compound, symmetry, case, theory, result, observed
trigonal ordered Ba0.5Sr0.5LiSb, "P-3m1, No. 164", -, QSGW, calculated lowest direct bandgap 1.701 eV, -
tetragonal NbO6ScSr2, "I4/m, No. 87", at the lattice parameters of Sr2FeNbO6, GW (G₀W₀@r²SCAN), calculated lowest direct bandgap 4.987 eV, -
Nb2O5, P-1, at 16 GPa, r²SCAN+D3(BJ), calculated lowest direct bandgap 2.646 eV, "Nb2O5 (orthorhombic, Pbam) at ambient pressure: band gap 3.5 eV"
tetragonal Li10P2S12Si, "P42mc, No. 105", -, HSE12s, calculated lowest direct bandgap 3.658 eV; hole effective mass (harmonic mean over directions) 2.631 m0, -
C12H4I4Se2S4, P-1, at 4 GPa, HSE06, calculated lowest direct bandgap 0.212 eV, -
triclinic C18H10Cl2O2S2, "P-1, No. 2", uniaxially strained by -3.6% along [100], LDA, calculated lowest direct bandgap 1.179 eV, "unstrained C18H10Cl2O2S2 (P-1): optical gap 2.08 eV (295 K, optical spectroscopy)"
As4Te5, P21/m, at 1.5 GPa, B3LYP, calculated lowest direct bandgap 1.670 eV, -
cubic Ba2IrNbO6, "Fm-3m, No. 225", -, HSE06, calculated lowest direct bandgap 2.995 eV, -
RuIn3, P42/mnm, +3% biaxial strain in the (110) plane, HSE06, calculated lowest direct bandgap 0.813 eV; strain-induced change in total energy 20.46 meV/atom; mean in-plane normal stress in the tension-positive convention 4.989 GPa, -
Ba2TiGeO6, P4/mmm, -, GW (G₀W₀@HSE06), calculated lowest direct bandgap 4.456 eV; median energy of optical excitations 10.40 eV, -
rhombohedral GaHgSSb, "R3m, No. 160", -, HSE06, calculated lowest direct bandgap 0.266 eV, -
rhombohedral GaS, "R-3m, No. 166", at 2 GPa, HSE06+D3, calculated lowest direct bandgap 2.685 eV; hole effective mass (harmonic mean over directions) 0.409 m0, "GaS (3-layer polytype, R-3m): band gap 2.55 eV (film, room-temperature photoluminescence)"
rhombohedral In2O6PbSn, "R-3, No. 148", -, PBEsol, calculated lowest direct bandgap 1.748 eV, -
trigonal GeO8SrV2, "P-3, No. 147", -, HSE06, calculated lowest direct bandgap 4.851 eV, -
monoclinic BiS3ScSe2Sn2, "Cm, No. 8", -, WC, calculated lowest direct bandgap 0.730 eV, -
monoclinic C2H3AuClN, "P21/m, No. 11", at 2 GPa, HSE06+D3(BJ), calculated lowest direct bandgap 4.359 eV, -